DFT results

Within PBE, monoclinic HfZrH4(010) (C2/m, no. 12) (3.5 Å thin film) is found to have a film thickness measured between the outermost atomic centers of 2.101 Å and a minimum nearest-neighbour distance of 1.959 Å.
rhombohedral MgZnSe2(11-20) (R3m, no. 160) (4.1 Å thin film) was studied in PBE0@PBE, where its EA equals 2.8 eV.
Within PBEsol, neutral Cu at an interstitial site in tetragonal BiAsO4 (I4_1/a, no. 88) (vs. pure elements, 24 atoms/cell) is found to have a formation enthalpy of 3.5 eV.
orthorhombic Cs2AgAuI3Cl3 (Fmm2, no. 42) was studied in PBEsol, where its calculated bandgap energy equals 0.9 eV.
Within PBEsol, rock-salt ScSb(001) (8.8 Å thin film) is found to have a work function φ of 4.2 eV.
Within PBE+D3(BJ), C replacing N (next to 1 Ge and 2 Si) in rhombohedral Ge3Si3N8 (R3, no. 146) (x_C = 12.5%) (remark: doubtful) is found to have a total magnetization of the cell of 0.200 μB and a maximum site-projected spin moment of 0.048 μB.
Cl replacing S (site 4 of 4) in monoclinic HfSnS4 (P2_1, no. 4) (1 of 16 replaced) was studied in PBEsol, where its calculated HOMO-LUMO gap equals 0.000 eV and its calculated maximum bandgap in the neighbourhood of the Fermi energy equals 0.207 eV.
Within PBEsol, the (111) surface of diamond-cubic Ge (Fd-3m) (16.6 Å film, hydrogen-capped) (remark: doubtful: it includes the strain energy of another functional's geometry) is found to have an excess energy per unit surface area vs. the bulk and free H2 molecules of 0.276 J/m².
Within PBEsol, the (010) surface of RhPtO4 (Cmmm) (9.6 Å film) is found to have a work function φ of 6.6 eV.
Within LDA, trigonal LiAuSn2 (P-3m1, no. 164) is found to have a D(E) averaged from about 0.2 eV below to about 0.2 eV above EF of 0.349 states/eV per atom, an average vF of 10.06 10⁵ m/s, a shear modulus (VRH average) of 18.13 GPa, an isotropic Young's modulus in the Voigt–Reuss–Hill (VRH) scheme of 47.84 GPa, an elastic tensor component C11 of 72.57 GPa and an elastic tensor component C12 of 52.04 GPa.
Within PET-OMat-S (machine-learned potential), monoclinic HfTiV2O8 (Pm, no. 6) is found to have a shear modulus (VRH average) of 24.75 GPa, an isotropic Young's modulus in the Voigt–Reuss–Hill (VRH) scheme of 67.45 GPa, a max. Γ phonon freq. (computed cell) of 954.7 cm⁻¹, a mixing energy relative to TiVO4 and HfVO4 in the Pmc21 structure of 0.577 meV atom⁻¹, a Voigt-Reuss-Hill Poisson ratio ν_VRH of 0.363 and a polycrystalline longitudinal elastic wave velocity vl of 5.680 km/s.
K6Si2O7 (P21/c) was studied in HSE06, where its calculated maximum bandgap in the neighbourhood of the Fermi energy equals 5.278 eV and its calculated HOMO-LUMO gap equals 5.278 eV.
Within PBEsol, tetragonal RhO2(100) (P4_2/mnm, no. 136) (4.5 Å thin film) is found to have a work function φ of 6.3 eV.
C1b MnPtSb was studied in PBE, where its D(E) averaged from about 0.4 eV below to about 0.4 eV above EF equals 0.313 states/eV per atom, its spin polarization near the Fermi level equals 65.80 % and its maximum site-projected spin moment equals 3.866 μB. Experimentally, MnPtSb (F-43m) has an ordered moment of 4.02 μB (for Mn, the spin part alone, by x-ray magnetic circular dichroism).
The (010) surface of SnSi2Ge3 (Imm2) (6.1 Å film, hydrogen-capped) was studied in PBE, where its IP equals 4.0 eV.
orthorhombic Rh (Cmcm, no. 63) was studied in PBE, where its D(E) averaged from about 0.4 eV below to about 0.4 eV above EF equals 1.722 states/eV per atom, its intraband plasma frequency ωp (isotropic average) equals 8.126 eV and its bulk resistivity × MFP, directional mean equals 3.757 10⁻¹⁶ Ω m². In experiments on Rh (Fm-3m), the plasma energy is 4.16 eV (from infrared Drude fit, optical) and the product of resistivity and mean free path is 4.5 10⁻¹⁶ Ω m² (film, by Fuchs' model, Fuchs-Sondheimer fit of resistivity against thickness).